Simulation summary

Ni4SiGe3 (Pm), +2% uniaxial strain along [001]
functional: PET-OMat-S (machine-learned potential)
strain energy: 1.637 meV atom⁻¹
longitudinal stress in uniaxial tension (+) or compression (−): 1.935 GPa

InBAs2 (No. 156), constrained to the InBP2 lattice
functional: revPBE
DOS within ~0.2 eV of EF: 0.183 states/eV per atom
Fermi velocity averaged over the Fermi surface: 4.248 10⁵ m/s

GaAl3B2As6 (No. 8), under biaxial strain of -1.5% in the (001) plane, other dimensions fixed
functional: revPBE
hole eff. mass (directional harmonic avg.): 0.238 mₑ

PdNiGe2 (No. 11), (001) biaxial strain, ε = +3%
functional: PBEsol
DOS within ~0.2 eV of EF: 0.296 states/eV per atom
strain energy: 13.82 meV atom⁻¹
average in-plane normal stress (+ tensile, − compressive): 5.016 GPa

Ge2ZrTiO6 (No. 107)
functional: SevenNet-l3i5 (machine-learned potential)
formation energy: -2.19 eV atom⁻¹

Y2Sc5GaN8 (P4/mmm)
functional: PBEsol
formation energy: -1.68 eV atom⁻¹

CoTaAg2 (No. 44), under 3 GPa
functional: PBEsol
cell parameter a: 3.458 Å
length of lattice vector b: 4.323 Å
c: 7.991 Å
ρ_calc: 12.66 g/cm^3
average nearest-neighbour interatomic distance: 2.548 Å
avg. NN distance at the Co site (10 neighbors): 2.705 Å

Mg2InAl3O8 (No. 8)
functional: HSE06@PBE
calculated Eg^dir: 4.822 eV

Si7C (P-43m)
functional: PBEsol
DOS within ~0.2 eV of EF: 0.065 states/eV per atom

Ga2SeS (No. 187)
functional: PBE+D3(BJ)
incompressibility: 32 GPa

NbSi4CGe4 (No. 160)
functional: MACE-MPA-0 (machine-learned potential)
incompressibility: 73 GPa

GaScO3 (No. 155), constrained to the GaAlO3 lattice
functional: PBEsol
remark: doubtful
hole eff. mass (directional harmonic avg.): 2.169 mₑ

KLaCr2O6 (No. 123), under 8 GPa
functional: PET-OMat-S (machine-learned potential)
remark: without LO-TO splitting
highest optical phonon frequency at Γ: 576 cm⁻¹

LaCo2B2 (No. 139)
functional: PBE
DOS within ~0.2 eV of EF: 0.440 states/eV per atom
ħω_p (directional average): 3.788 eV
in-plane Drude plasma frequency: 3.480 eV
unscreened plasma frequency along c: 4.338 eV
⟨ρλ⟩ (orientational average): 14.34 10⁻¹⁶ Ω m²
product of resistivity and electron mean free path in the ab plane: 16.61 10⁻¹⁶ Ω m²

Fe6CuSn4 (No. 166)
functional: PBEsol
DOS within ~0.4 eV of EF: 0.648 states/eV per atom
spin polarization near EF: -27.87 %
largest single-site spin moment (m_max): 2.143 μB

WMo2S6, freestanding sheet
functional: PBEsol
ionization potential: 5.90 eV

Hf3Zr5N8 (P-6m2), +1.5% uniaxial strain along [0001], other dimensions held
functional: r2SCAN
average nearest-neighbour interatomic distance: 2.285 Å
minimum first-shell distance around Hf: 2.271 Å
maximum first-shell bond length around hafnium: 2.277 Å

Zr3N4 (Fd-3m)
functional: PBE
remark: without LO-TO splitting
highest optical phonon frequency at Γ: 760 cm⁻¹

W3VS8 (Pmm2)
functional: PBE+D3(BJ)
average volume per atom: 17.1 Å³/atom

Fe3Pt2Ni3 (No. 47), (010) biaxial strain, ε = +0.5%
functional: PBEsol
maximum first-shell bond length around platinum: 2.582 Å
strain component in the direction normal to (010): -0.528 %

zinc-blende mercury(II) selenide, under 1 GPa
functional: PET-MAD-S 1.6 (machine-learned potential)
average volume per atom: 29.2 Å³/atom
measured: HgSe (F-43m) at ambient pressure: volume = 28.15 Å³/atom (diffraction)

HfTi2VO8 (No. 65)
functional: PBE
largest single-site spin moment (m_max): 0.727 μB

Cd2SSe (No. 160)
functional: PW91
calculated bandgap: 0.70 eV

Al4N3P (No. 156)
functional: PET-OMat-S (machine-learned potential)
formation energy: -1.03 eV atom⁻¹

wurtzite MgTe (P63mc), +1% biaxial strain in the (0001) plane
functional: r2SCAN
average volume per atom: 34.1 Å³/atom
measured: unstrained MgTe (P63mc): volume = 32.42 Å³/atom (diffraction)

hcp Ir (P63/mmc), -3% biaxial strain in the (0001) plane
functional: PBE
average volume per atom: 14.1 Å³/atom
measured: unstrained Ir (Fm-3m): volume = 14.15 Å³/atom (diffraction)

CeRuPO (No. 129), under 10 GPa
functional: LDA
calculated bandgap: 0.00 eV
measured: CeRuPO (P4/nmm) at ambient pressure: band gap = 0 eV (a metal, no gap)

wurtzite cadmium(II) telluride
functional: PBE
remark: without LO-TO splitting
highest optical phonon frequency at Γ: 135 cm⁻¹
measured: CdTe (F-43m): highest zone-centre phonon = 141 cm⁻¹ (Raman scattering)

CsRbPb2Cl6 (No. 123)
functional: MACE-MPA-0+D3(BJ) (machine-learned potential)
remark: without LO-TO splitting
highest optical phonon frequency at Γ: 268 cm⁻¹

Cu2O (Pn-3m)
functional: PBE+D4
calculated Eg^dir: 0.533 eV
measured: band gap = 2.2 eV (0 K)

tungsten(IV) sulfide (No. 194), (0001) biaxial strain, ε = -2.4%
functional: LDA
strain energy: 20.02 meV atom⁻¹
average in-plane normal stress (+ tensile, − compressive): -8.153 GPa

LiAg6Cd (P4/mmm)
functional: PBE
DOS within ~0.2 eV of EF: 0.289 states/eV per atom